Crystal & Symmetry & Functional & Bulk modulus [GPa] & measured \\
\hline
AcPt3 & Pm-3m & r²SCAN & 140 & - \\
Dy4Ni3Ga & Pmm2 & r²SCAN & 79 & - \\
HfZr3N4 & P-3m1 & r²SCAN & 260 & - \\
Sr8Mn3N8 & C2/m & r²SCAN & 64 & - \\
Hf3Se2 & P63/mmc & r2SCAN+D4 & 131 & - \\
ZnSiBiSb & R3m & GGA-PBEsol & 49 & - \\
Fe3Co3Si2 & Pmmm & r²SCAN & 226 & - \\
CdZn4TeSe4 & Imm2 & r²SCAN & 58 & - \\
SrCu2Sb2 & P4/nmm & r²SCAN & 67 & - \\
C3O6N8 & P21212 & r2SCAN+rVV10 & 14 & - \\
TbDyC4 & C2/m & r²SCAN & 124 & - \\
ZnIn4P4S & R3m & r²SCAN & 68 & - \\
TiTa3Nb3 & P21/m & r²SCAN & 175 & - \\
LiSc15C8 & P3m1 & r²SCAN & 73 & - \\
V7Ge & Im-3m & r²SCAN & 197 & - \\
LiZnCl3 & Cmc21 & r²SCAN & 13 & - \\
Pr2Cu2Cd & C2/m & r²SCAN & 58 & - \\
CrCoP & Pnma & r²SCAN & 175 & - \\
CaAg4MgS4 & P-3m1 & r²SCAN & 70 & - \\
Rh7Te10 & P-1 & r2SCAN+rVV10 & 86 & - \\
Ca3Fe12Ti16VO48 & R3 & r2SCAN+U & 207 & - \\
GaAlSe3 & Cc & r2SCAN+rVV10 & 38 & - \\
Ti47In16Sn & Cm & r²SCAN & 100 & - \\
Ba3Bi2O & Pbam & r2SCAN+rVV10 & 32 & - \\
skutterudite LaRu4Sb12 & - & r²SCAN & 104 & bulk modulus 98 GPa \\
Mg3Nb2O8 & C2/m & r²SCAN & 118 & - \\
Cu2GaS3 & Cc & r²SCAN & 86 & - \\
SrFe2(PO4)2 & P21/c & r2SCAN+U & 83 & - \\
Ba3NiO5 & I4/mcm & r²SCAN & 78 & - \\
CaCoPt2Si2 & Cmmm & r²SCAN & 169 & - \\
HgBeSi2N4 & I-4 & r²SCAN & 201 & - \\
Ag2BeSiS4 & Pc & r2SCAN+rVV10 & 77 & - \\